When CuPt-ordered InAlP2 (11-20) (d_slab = 4.0 Å) is calculated with WC, the ionization potential (IP) is 6.01 eV. As measured, the (110) surface of GaAs (F-43m) has an ionisation energy of 5.4 eV (single crystal, (110) face, cleaved surface, photoelectric yield spectra). We ran PBE on zinc blende gallium arsenide (110) (d_slab = 4.1 Å) and found that its ionization potential (IP) is 5.25 eV. When zinc blende cadmium oxide (110) (d_slab = 5.5 Å) is calculated with PBE, the ionization potential (IP) is 5.54 eV. When an isolated sheet of monoclinic ZrSnS4 (P2/m, No. 10) (number of layers: 1) is calculated with r2SCAN+rVV10, the ionization potential (IP) is 6.91 eV. We ran PBE+D3(BJ) on an isolated sheet of trigonal InGaSe2 (P3m1, No. 156) (layer count 2) and found that its ionization potential (IP) is 5.65 eV. We ran PBEsol on CuPt-ordered InGaP2 (11-20) (R3m, No. 160) (d_slab = 8.0 Å) and found that its ionization potential (IP) is 5.31 eV. We ran PBE+D3(BJ) on an isolated sheet of monoclinic WMoS4 (Cm, No. 8) (layer count 2) (remark: doubtful) and found that its ionization potential (IP) is 5.26 eV. We ran HSEsol on an isolated sheet of monoclinic Ga4TeSe3 (P2/m, No. 10) (layer count 2) and found that its ionization potential (IP) is 5.91 eV. When the (001) surface of HfSe2 (P21/c) (9.9 Å film) is calculated with HSE06@PBE, the ionization potential (IP) is 5.72 eV. When the (010) surface of Sb4S3Te3 (C2/m) (4.1 Å film) is calculated with revPBE, the ionization potential (IP) is 4.45 eV. When rhombohedral In5PAs4 (11-20) (R3m, No. 160) (d_slab = 6.4 Å) is calculated with r2SCAN, the ionization potential (IP) is 5.19 eV. We ran PBEsol+D3(BJ) on α-lithium aluminate (11-20) (R-3m, No. 166) (d_slab = 8.5 Å) and found that its ionization potential (IP) is 5.94 eV. When CaCl2-type calcium bromide (001) (d_slab = 8.6 Å) is calculated with PBE+D3(BJ), the ionization potential (IP) is 6.68 eV. When a sheet of MnBi2Se2Te2 (R3m) (2 layers) is calculated with rev-vdW-DF2 (remark: doubtful), the ionization potential (IP) is 4.29 eV. We ran rev-vdW-DF2 on an isolated sheet of rhombohedral GeBi2Te4 (R-3m, No. 166) (number of layers: 1) and found that its ionization potential (IP) is 5.37 eV. When an isolated sheet of orthorhombic Sn2SSe (Pmc2_1, No. 26) (layer count 2) is calculated with HSE06@PBE (remark: doubtful), the ionization potential (IP) is 4.75 eV. When cubic magnesium stannide (111) (d_slab = 11.7 Å) is calculated with PBEsol+D3(BJ), the ionization potential (IP) is 3.43 eV. When a sheet of BiSbSeTe2 (C2/m) (1 layer) is calculated with HSE06@PBE, the ionization potential (IP) is 5.31 eV. Experiment gives GaSe (P-6m2) an ionisation energy of 5.4 eV (ultraviolet photoemission in ultrahigh vacuum). We ran HSE06@PBE on an isolated sheet of hexagonal gallium selenide (P-6m2, No. 187) (layer count 4) and found that its ionization potential (IP) is 5.54 eV. We ran PBEsol on the (0001) surface of ilmenite-type ZnTiO3 (R-3) (4.6 Å film) and found that its ionization potential (IP) is 6.03 eV. When a film with its surfaces parallel to the (100) planes of Li2VAlO4 (around 10 Å in thickness, indices relative to the ordered structure's axes) is calculated with r2SCAN, the ionization potential (IP) is 3.07 eV. When orthorhombic Nb2AsP (010) (Imm2, No. 44) (d_slab = 3.4 Å) is calculated with PBEsol, the ionization potential (IP) is 4.92 eV. When monoclinic GaAlAs2 (010) (Cm, No. 8) (d_slab = 6.0 Å) is calculated with r2SCAN, the ionization potential (IP) is 5.65 eV. We ran LDA on orthorhombic MgZnHgTe3 (100) (Imm2, No. 44) (d_slab = 11.2 Å) and found that its ionization potential (IP) is 5.38 eV.